Formula & Space group & Case & Method & Remark & Result & experiment \\
\hline
PbSnTe2 & R-3m & - & LDA & - & elastic modulus C33 74.67 GPa; elastic modulus C44 52.53 GPa; ν (Hill average) 0.225; longitudinal sound speed in the polycrystalline material 3.474 km/s; transverse elastic wave velocity in the polycrystal 2.070 km/s; Debye temperature Θ_D from the average sound velocity 216.5 K & Pb0.50Sn0.50Te (alloy, NaCl type, Fm-3m): Debye temperature = 181.7 K (6.8e+19 carriers per cm³, from elastic constants) \\
Sn2CO2 & - & two-dimensional crystal, isotropic in-plane strain of +1.5% & MACE-MPA-0+D3(BJ) (machine-learned potential) & without LO-TO splitting & highest optical phonon frequency at Γ 525 cm-1 & - \\
CSi3 & R3m & - & GFN1-xTB (tight binding) & doubtful: it relaxed to a cell whose proportions differ from the given one's by over 8% & minimum optical phonon frequency ω_min at the Γ point (imaginary modes negative) 133.5 cm-1 & - \\
NiBr2 & - & two-dimensional crystal, uniaxial strain of -2% in the sheet plane, transverse to the shortest primitive vector & GGA-PBEsol & - & ionization energy 5.7 eV & - \\
Pr2Mn3Sb3O14 & C2/m & - & PBE+U & 4f levels left out & theoretical gap between occupied and unoccupied bands at the sampled k-points (may overestimate the band gap, reported as 0 below 0.1 eV) 1.17 eV & - \\
ordered Hf0.5Zr0.5O2 & P2_1/m & - & GGA-PBE & - & volume per atom 11 Å3/atom & - \\
Ti3TaCo12 & R-3m & +2.4% biaxial strain in the (0001) plane & LDA & - & lattice parameter a 5.077 angstrom; c-axis length 23.95 angstrom; ρ 9.617 g cm⁻³; average nearest-neighbour interatomic distance 2.466 angstrom; d_min(Ti–first shell) 2.454 angstrom; maximum distance from Ti to its first-shell neighbors 2.538 angstrom & - \\
AuCuSn2 & Pmma & [100]–[001] shear strain: +3% & GGA-PBEsol & - & average nearest-neighbour interatomic distance 2.661 angstrom; d_min(Au–first shell) 2.664 angstrom; maximum distance from Au to its first-shell neighbors 2.946 angstrom & - \\
ordered Sn0.375Ge0.625 & Pm & - & PBEsol0 & doubtful: the step to a band edge, which was taken from another method's bands, may not hold here & theoretical band gap 0.6 eV & - \\
In6P5As & C222 & - & GGA-PBE & - & ΔE_f -0.2 eV atom⁻¹ & - \\
SiGe & F-43m & on the lattice of SiSn & r²SCAN & without LO-TO splitting & highest optical phonon frequency at Γ 319 cm-1 & Si0.5Ge0.5 (diamond-type random alloy, Fd-3m): highest zone-centre phonon = 490 cm⁻¹ (film, 300 K, Raman scattering) \\
Lu3Cr6NiC2 & Cmcm & - & GGA-PBE & - & lattice parameter a 5.513 angstrom; unit-cell edge length b 8.537 angstrom; c-axis length 14.42 angstrom & - \\